Simulation summary

| Formula | Space group | Functional | Result | lab value |
|---|---|---|---|---|
| LiSbBr<sub>4</sub> | P2/m, #10 | r2SCAN+rVV10 | number of 5s electrons per antimony atom in filled states 2.0; band center ε_5s − E<sub>VBM</sub> of occupied Sb states -7.82 eV; number of 5p electrons per antimony atom in filled states 2.1; number of 4p electrons per bromine atom in filled states 5.4; band center ε_4p − E<sub>VBM</sub> of occupied Br states -2.24 eV | - |
| GaZn<sub>2</sub>Hf<sub>2</sub> | Cmmm, #65 | r2SCAN | resistivity × MFP, worst axis 22.6 ×10⁻¹⁶ Ω m² | - |
| Gd2O3 | R-3c | r2SCAN | bulk-to-shear modulus ratio 2.35; longitudinal acoustic velocity 5.23 km s⁻¹; transverse speed of sound 2.73 km s⁻¹; Debye-averaged speed of sound 3.05 km s⁻¹; Θ<sub>D</sub> 366 K; amorphous limit of the lattice thermal conductivity 0.96 W/(m K) | Gd2O3 (C2/m): Debye temperature 362 K (polycrystal, from elastic constants, sonic resonance) |
| SrAl<sub>2</sub>Cm<sub>2</sub>O<sub>7</sub> | I4/mmm, #139 | r2SCAN | number of 2p electrons per oxygen atom in filled states 5.1; band center ε_2p − E<sub>VBM</sub> of occupied O states -2.80 eV | - |
| V<sub>12</sub>BaS<sub>16</sub> | Cm, #8 | HSE06 | theoretical E<sub>g</sub> 1.35 eV | - |
| CoVAs | F-43m, #216 | r2SCAN | real part of the relative permittivity at 633 nm 19; ε″(633 nm) 15 | - |
| Pt<sub>3</sub>RuY<sub>2</sub>Ge<sub>4</sub> | P-4m2, #115 | r2SCAN | 450 nm reflectance 43 %; 550 nm reflectance 51 %; 633 nm reflectance 57 %; 650 nm reflectance 58 % | - |
| Bi<sub>3</sub>InBa | Pmn2<sub>1</sub>, #31 | r2SCAN+rVV10 | ε<sub>2</sub> at 0.5 eV excluding the intraband (Drude) term 54; ε<sub>2</sub> at 0.75 eV excluding the intraband (Drude) term 49; ε<sub>2</sub> at 1 eV excluding the intraband (Drude) term 36; ε<sub>2</sub> at 1.25 eV excluding the intraband (Drude) term 27; ε<sub>2</sub> at 1.5 eV excluding the intraband (Drude) term 22; ε<sub>2</sub> at 2 eV excluding the intraband (Drude) term 17 | - |
| Ti2VFe3 | P4/mmm | r2SCAN | unscreened plasma energy of the conduction electrons 5.11 eV; smallest principal value of unscreened ħω_p 5.06 eV; lowest plasmon frequency 15.59 eV; percentage of solar radiation absorbed by an opaque slab 43 %; T<sub>lum</sub> (film thickness 10 nm) 25 %; width of the hyperbolic region 0.00 eV | - |
| Zr9Ni11 | I4/m | r2SCAN | ε<sub>2</sub> at 0.5 eV excluding the intraband (Drude) term 92; ε<sub>2</sub> at 0.75 eV excluding the intraband (Drude) term 56; ε<sub>2</sub> at 1 eV excluding the intraband (Drude) term 39; ε<sub>2</sub> at 1.25 eV excluding the intraband (Drude) term 28; ε<sub>2</sub> at 1.5 eV excluding the intraband (Drude) term 23; ε<sub>2</sub> at 2 eV excluding the intraband (Drude) term 20 | - |
| MoTeO<sub>6</sub> | R-3, #148 | r2SCAN | stiffness matrix element C<sub>15</sub> 4.1 GPa | - |
| CuNiSc<sub>2</sub> | P4/mmm, #123 | r2SCAN | compression modulus 105 GPa | - |